Simulation summary

Q: What does DFT (PBEsol) give for AgCNS [Pnnm] ((001) plane strained biaxially by +0.75%) (remark: without LO-TO splitting)?
A: The highest zone-center phonon frequency is 2146 cm-1.
In experiments on unstrained AgCNS (C2/c), the highest zone-centre phonon is 2150 cm⁻¹ (powder, Raman).

Q: What does PET-OMat-S (machine-learned potential) give for chalcostibite copper antimony disulfide (+2.4% uniaxial deformation along [100]) (remark: without LO-TO splitting)?
A: The highest zone-center phonon frequency is 324 cm-1.
As measured, CuSbS2 (orthorhombic chalcostibite, Pnma) has a highest zone-centre phonon of 332 cm⁻¹ (film, Raman spectroscopy).

Q: What does DFT (PBEsol) give for GaAl2As3 [P63mc] (remark: without LO-TO splitting)?
A: The highest zone-center phonon frequency is 381 cm-1.

Q: What does rVV10 give for BaGaAlSe₄ [P4/nbm] ((001) plane strained biaxially by +1.5%) (remark: without LO-TO splitting)?
A: The highest zone-center phonon frequency is 368 cm-1.

Q: What does DFT (PBEsol) give for Y₂AlN₃ [P3̄m1] (remark: without LO-TO splitting)?
A: The highest zone-center phonon frequency is 627 cm-1.

Task: estimate the MACE-MPA-0 (machine-learned potential) result for TiHfGaAl [Pmmm] (on the lattice of TiNbGaAl) (remark: without LO-TO splitting).
Answer: highest zone-center phonon frequency 295 cm-1

Q: What does SevenNet-l3i5 (machine-learned potential) give for Ti5In [P-62m] (-0.5% biaxial strain in the (0001) plane) (remark: without LO-TO splitting)?
A: The highest zone-center phonon frequency is 192 cm-1.

Task: estimate the EAM (force field) result for PdPt3 [I4/mmm] (on the lattice of PdCu3) (remark: without LO-TO splitting).
Answer: highest zone-center phonon frequency 243 cm-1

Q: What does r2SCAN meta-GGA give for PdSnSb₂ [Cmmm] (remark: without LO-TO splitting)?
A: The highest zone-center phonon frequency is 177 cm-1.

Task: estimate the DFT (PBEsol) result for YRhAgZn [F4̄3m] (remark: without LO-TO splitting).
Answer: highest zone-center phonon frequency 187 cm-1

Task: estimate the EAM (force field) result for Ta₄Pt [Fmmm] (remark: doubtful: it relaxed to a cell whose proportions differ from the given one's by over 8%; without LO-TO splitting).
Answer: highest zone-center phonon frequency 162 cm-1

Task: estimate the r2SCAN+D4 result for CsNaPH [P3m1] (at 2 GPa) (remark: without LO-TO splitting).
Answer: highest zone-center phonon frequency 2259 cm-1

Task: estimate the PET-OMAD-S (machine-learned potential) result for beta1-trinickel silicide (remark: without LO-TO splitting).
Answer: highest zone-center phonon frequency 339 cm-1

Task: estimate the HSE06 hybrid DFT result for Mg₂ZrCu [I4/mmm] (remark: without LO-TO splitting).
Answer: highest zone-center phonon frequency 263 cm-1

Task: estimate the DFT (PBEsol) result for Ba₂AgAuO₄ [C2/m] (remark: without LO-TO splitting).
Answer: highest zone-center phonon frequency 558 cm-1

Task: estimate the r2SCAN+D3(BJ) result for Al₃ScO₆ [R3̄] (remark: without LO-TO splitting).
Answer: highest zone-center phonon frequency 818 cm-1

Q: What does r2SCAN+D3(BJ) give for Hf₂TiSe₆ [P3̄m1] (remark: without LO-TO splitting)?
A: The highest zone-center phonon frequency is 281 cm-1.

Q: What does HSE06 hybrid DFT give for CoNi2Ga [P4/mmm] (-3% uniaxial strain along [001]) (remark: doubtful; without LO-TO splitting)?
A: The highest zone-center phonon frequency is 266 cm-1.

Q: What does PET-OMAD-S (machine-learned potential) give for ZrTa2Si2 [P4/mbm] (remark: without LO-TO splitting)?
A: The highest zone-center phonon frequency is 454 cm-1.

Q: What does r2SCAN meta-GGA give for Sr₂Ni₂Si₅Ge [Amm2] (remark: without LO-TO splitting)?
A: The highest zone-center phonon frequency is 346 cm-1.

Task: estimate the HSE06 hybrid DFT result for Cu₂CdSiSeTe₃ [Cm] (remark: without LO-TO splitting).
Answer: highest zone-center phonon frequency 385 cm-1

Task: estimate the PET-OMAD-S (machine-learned potential) result for InGaAl₂P₄ [P4̄m2] (remark: without LO-TO splitting).
Answer: highest zone-center phonon frequency 446 cm-1

Q: What does r2SCAN meta-GGA give for Pb₃SnSTe₃ [R3m] (+2% uniaxial deformation along [0001]) (remark: without LO-TO splitting)?
A: The highest zone-center phonon frequency is 185 cm-1.

Q: What does DFT (PBEsol) give for Sc₂Ag₃ [I4/mmm] (at 7.5 GPa) (remark: without LO-TO splitting)?
A: The highest zone-center phonon frequency is 258 cm-1.

Q: What does HSE06 hybrid DFT give for Sr₆AsN [C2/m] (-3% uniaxial deformation along [100]) (remark: without LO-TO splitting)?
A: The highest zone-center phonon frequency is 280 cm-1.

Q: What does HISS give for Fr₅CuO₂Te [P4/mmm] ((110) plane strained biaxially by -3%) (remark: without LO-TO splitting)?
A: The highest zone-center phonon frequency is 640 cm-1.

Task: estimate the DFT (PBEsol) result for normal spinel magnesium aluminum oxide (+1.2% uniaxial deformation along [111]) (remark: without LO-TO splitting).
Answer: highest zone-center phonon frequency 736 cm-1
As measured, unstrained MgAl2O4 (cubic spinel, Fd-3m) has a highest zone-centre phonon of 768 cm⁻¹ (single crystal, confocal Raman).

Q: What does r2SCAN meta-GGA give for In5AlAs2Sb4 [P3m1] (remark: without LO-TO splitting)?
A: The highest zone-center phonon frequency is 314 cm-1.

Q: What does DFT (PBEsol) give for Lu₂Al₂GaN₅ [R3̄m] (remark: without LO-TO splitting)?
A: The highest zone-center phonon frequency is 706 cm-1.

Q: What does AM05 give for β-niobium subcarbide (remark: without LO-TO splitting)?
A: The highest zone-center phonon frequency is 675 cm-1.

Task: estimate the optPBE-vdW result for ZrSe₅ [Cmcm] (-0.8% uniaxial deformation along [001]) (remark: without LO-TO splitting).
Answer: highest zone-center phonon frequency 289 cm-1

Q: What does DFT (PBEsol) give for MgZn₅S₃Se₃ [P3m1] (remark: without LO-TO splitting)?
A: The highest zone-center phonon frequency is 360 cm-1.